First-principles data

Task: estimate the GGA-PBEsol result for cubic Rb2Se.
Answer: atomic volume 42.0 Å3/atom
In the lab, it shows a volume of 42.97 Å³/atom (diffraction).

Task: estimate the mBEEF result for TiNbWAl (I-4m2).
Answer: atomic volume 16.1 Å3/atom

Q: What does GGA-PBEsol give for YZr2Ni (P4mm)?
A: The atomic volume is 20.8 Å3/atom.

Q: What does GFN1-xTB (tight binding) give for ordered Ge0.5Sn0.5 (P-6m2)?
A: The atomic volume is 28.3 Å3/atom.

Task: estimate the GGA-PBEsol result for Lu3LiAl2 (P4/mmm).
Answer: atomic volume 21.5 Å3/atom

Task: estimate the r²SCAN result for MgInAlTe4 (I-4).
Answer: atomic volume 34.3 Å3/atom

Q: What does MACE-MPA-0 (machine-learned potential) give for RuRh4Al5 (P4/m)?
A: The atomic volume is 13.5 Å3/atom.

Q: What does PET-OMat-S (machine-learned potential) give for SiC (P3m1)?
A: The atomic volume is 10.5 Å3/atom.
As measured, SiC (R3m) has a volume of 10.33 Å³/atom (diffraction).

Q: What does r²SCAN give for MgPbTi2O6 (Pmm2)?
A: The atomic volume is 12.9 Å3/atom.

Q: What does r2SCANh give for Cs4ZnAs2 (R-3m)?
A: The atomic volume is 45.9 Å3/atom.

Task: estimate the vdW-DF3-opt1 result for Ti4Ni3 (P6/mmm).
Answer: atomic volume 13.3 Å3/atom

Q: What does LDA give for CdSiP2 chalcopyrite (+1% biaxial strain in the (100) plane)?
A: The atomic volume is 20.7 Å3/atom.

Q: What does r²SCAN give for In4GaSb5 (Imm2)?
A: The atomic volume is 33.9 Å3/atom.

Task: estimate the r²SCAN result for Ga7P2N2Sb3 (R3m).
Answer: atomic volume 21.0 Å3/atom

Task: estimate the GGA-PBEsol result for LaNi (Cmcm).
Answer: atomic volume 21.7 Å3/atom

Q: What does MACE-MPA-0 (machine-learned potential) give for Ta4Nb4MnFe (Cmmm) (+0.8% uniaxial strain along [010])?
A: The atomic volume is 16.8 Å3/atom.

Task: estimate the r2SCAN+D3(BJ)-ATM result for Cu2SnBr6 (R-3) (at 4 GPa).
Answer: atomic volume 23.8 Å3/atom

Task: estimate the GGA-PBEsol result for SrO4 (P2/m).
Answer: atomic volume 14.7 Å3/atom

Q: What does r²SCAN give for Hf4IrAu (P4/mmm)?
A: The atomic volume is 19.4 Å3/atom.

Q: What does LDA give for beta-Si3N4?
A: The atomic volume is 10.2 Å3/atom.
As measured, it has a volume of 10.40 Å³/atom (295 K, diffraction).

Task: estimate the r²SCAN result for ordered AgGe0.5Sn0.5 (P4/mmm).
Answer: atomic volume 19.8 Å3/atom

Task: estimate the PET-MAD-S 1.6+D3(BJ) (machine-learned potential) result for NaLiCo2O4 (R-3m) (1 + 1 superlattice).
Answer: atomic volume 8.5 Å3/atom

Q: What does GGA-PBEsol give for Sr2IrZn (R3m)?
A: The atomic volume is 31.5 Å3/atom.

Task: estimate the rVV10 result for 1T-CrSe2.
Answer: atomic volume 20.9 Å3/atom